Calculated properties

crystal & space group & case & theory & remark & result & experimental value \\
\hline
PtPdSe2S2 & P2_1/c, #14 & - & DFT (LDA) & - & ΔEf -0.3 eV atom⁻¹ & - \\
ZnSiPAs (11-20) surface & R3m, #160 & 9.7 Å thick layer & PBE+D3 & - & electron work function 4.9 eV & - \\
ordered In0.75Ga0.25As0.5Sb0.5 & Cm, #8 & - & DFT-PBE & - & lattice parameter a 7.695 Å; lattice constant b 4.454 Å; cell parameter along the c axis 14.78 Å; crystal density 5.377 g/cm^3; average nearest-neighbor distance 2.670 Å; average bond length from Ga to its 4 closest atoms 2.659 Å & - \\
ordered GaP0.5As0.5 & Cm, #8 & neutral P monovacancy (V_P), biaxially strained by -0.75% in the (11-20) plane ({110} in cubic notation), cell of 36 atoms, elemental reference states & PBEsol+D3 & doubtful: it includes the strain energy of another functional's geometry & formation enthalpy 3.2 eV & - \\
TaSnS3Se & Pm, #6 & 2D sheet, 1 ML & r²SCAN+D3(BJ) & - & average nearest-neighbor distance 2.488 Å; thickness between the outermost atoms 2.969 Å; lattice parameter a 3.595 Å; lattice constant b 6.524 Å & - \\
Ni3S2 & - & (10-11) film, about 8 Å thick, with Cr for the outermost Ni & DFT-PBE & - & average nearest-neighbor distance 2.253 Å; thickness between the outermost atoms 6.435 Å; first-neighbor distance from a substitutional site to the film's host atoms 2.280 Å & - \\
Fe3MnPtNi & P4mm, #99 & - & DFT-PBEsol & doubtful & lattice parameter a 2.559 Å; cell parameter along the c axis 10.63 Å; crystal density 11.36 g/cm^3; average nearest-neighbor distance 2.486 Å; shortest nearest-neighbor distance 2.461 Å & - \\
SrZrO3 & Pnma & (100) surface, 11.6 Å film & optB88-vdW & doubtful: it includes the strain energy of another functional's geometry & E_surf 1.5 J/m² & - \\
wurtzite InSb & - & - & DFT (LDA) & - & lattice parameter a 4.556 Å; cell parameter along the c axis 7.499 Å; crystal density 5.829 g/cm^3; average nearest-neighbor distance 2.795 Å; shortest nearest-neighbor distance 2.795 Å & InSb (P63mc): a = 4.571, c = 7.522 Å (nanostructure, X-ray diffraction); InSb (zincblende, F-43m): density 5.7751 g/cm³ (300 K) \\
Ba2LaNbO6 & C2/m, #12 & neutral O monovacancy (V_O) (4-fold site), supercell size: 40 atoms, reference: pure elements & DFT-PBEsol & - & formation enthalpy 6.3 eV & - \\
NaSbSeTe & Pmn21 & sheet, 2 layers & PBE+D3(BJ) & - & IP 4.7 eV & - \\
ordered WS1.5Se0.5 & C2/m, #12 & 2D sheet, 1 ML & PBE+D3(BJ) & doubtful & conduction band minimum below the vacuum level 3.5 eV & - \\
ZnGa2S4 & R-3m, #166 & 2D sheet, 2 layers thick & r²SCAN+D3(BJ) & - & electron effective mass m* 0.20 mₑ & - \\
Sb2STe2 & R3m & sheet, 1 layer & PBE+D3(BJ) & - & ΔEf -0.1 eV atom⁻¹ & - \\
ordered In0.5Ga0.5S & R3m, #160 & 2D sheet, 2 layers thick & PBEsol+D3 & doubtful & conduction band minimum below the vacuum level 4.2 eV & - \\
NbSnS3Se & Cm, #8 & 2D sheet, 1 ML & optB88-vdW & - & electron work function 5.7 eV & - \\
K4HfCS6 (010) surface & Imm2, #44 & 5.7 Å thick layer & DFT-PBEsol & - & E_surf 0.3 J/m² & - \\
TiWN & P31m, #157 & neutral Ti self-interstitial (Ti_i), supercell size: 27 atoms, reference: pure elements & SevenNet-l3i5 (machine-learned potential) & - & formation enthalpy 3.9 eV & - \\
ordered MoS1.25Se0.75 & P3m1, #156 & Fe substitutional on Mo (Fe_Mo) (site 3 of 4), doped with 25% iron & PBE0 & doubtful: the moment doesn't fit the electron count, so bands are partly filled on this k-mesh & computed E_LUMO − E_HOMO 0.000 eV; total magnetization of the cell 1.52 Bohr magnetons; largest single-site spin moment (m_max) 2.155 Bohr magnetons & - \\
CuPt-type In0.5Al0.5P (11-20) surface & - & 8.1 Å thick layer & DFT (LDA) & doubtful: it includes the strain energy of another functional's geometry & E_surf 0.9 J/m² & - \\
α-Zr & P63/mmc & (0001) surface, 7.7 Å film & optB88-vdW & - & computed energy band gap 0.0 eV & bulk Zr (hexagonal, P63/mmc): band gap 0 eV (a metal, no gap) \\
SnGeSc2Te5 & Cm, #8 & - & DFT-PBE & - & crystal density 5.485 g/cm^3; average nearest-neighbor distance 2.884 Å; lattice parameter a 13.39 Å; lattice constant b 6.066 Å; cell parameter along the c axis 9.453 Å; conventional-cell β 133.5 deg & - \\
ordered Mg0.5Cd0.5O & P4/mmm, #123 & - & DFT-PBE & - & compression modulus 137 GPa & - \\
SnGeSeTe & R3m & (11-20) surface, 8.3 Å film & DFT-PBEsol & - & IP 4.7 eV & - \\
α-Ti (0001) surface & P6_3/mmc, #194 & 7.0 Å thick layer & DFT-PBE & - & average nearest-neighbor distance 2.795 Å; film thickness (nucleus to nucleus) 4.440 Å; shortest nearest-neighbor distance 2.795 Å & - \\
Hf2ZrSnSe8 & - & sheet & SevenNet-0 (machine-learned potential) & - & mixing energy relative to isostructural HfZrSe4 and HfSnSe4 sheets -2.387 meV per atom & - \\
spherocobaltite (CoCO3) & - & B substitutional on C (B_C), doped with 25% boron & TASK & not the ground state & total magnetization of the cell 13 Bohr magnetons; largest single-site spin moment (m_max) 2.933 Bohr magnetons & - \\
Ni2Al5 & P6_3/mmc, #194 & neutral Al monovacancy (V_Al) (next to 6 Al and 6 Ni), 28-atom host supercell & DFT (LDA) & - & electronic density of states near the Fermi level (within about 0.4 eV) 0.350 states/eV per atom & - \\
TlF & - & 2D sheet & HSE03 & - & computed energy band gap 4.4 eV & - \\
TiWO4 & I-4m2, #119 & - & optB86b-vdW+U & - & electronic density of states near the Fermi level (within about 0.2 eV) 0.323 states/eV per atom & - \\
GeSi2N4 & P21/m & neutral N interstitial, 28-atom cell, from the pure elements & DFT-PBE & doubtful: it includes the strain energy of another functional's geometry & formation enthalpy 5.1 eV & - \\
YMnSi & P4/nmm & - & DFT-PBEsol & - & magnetic moment 0.6 μB per atom & - \\